DFT results

Task: estimate the DFT-PBE result for cubic BAs in F-43m.
Answer: lattice parameter a 4.809 angstrom
When it is measured, a = 4.777 Å (cubic, 298 K).

Q: What does DFT-r2SCAN give for cochromite (CoCr2O4)?
A: The lattice parameter a is 8.324 angstrom.
Experimentally, CoCr2O4 (Fd-3m) has a = 8.333 Å (cubic normal spinel, 300 K, powder XRD).

Q: What does PBE+D3(BJ) give for the (110) NaAgO surface in #216 (slab thickness = 8.1 Å)?
A: The E_vac − E_VBM is 3.50 eV.

Task: estimate the WC result for TeMoO6 in #99 (remark: doubtful: it includes the strain energy of another functional's geometry).
Answer: E_form -1.38 eV atom⁻¹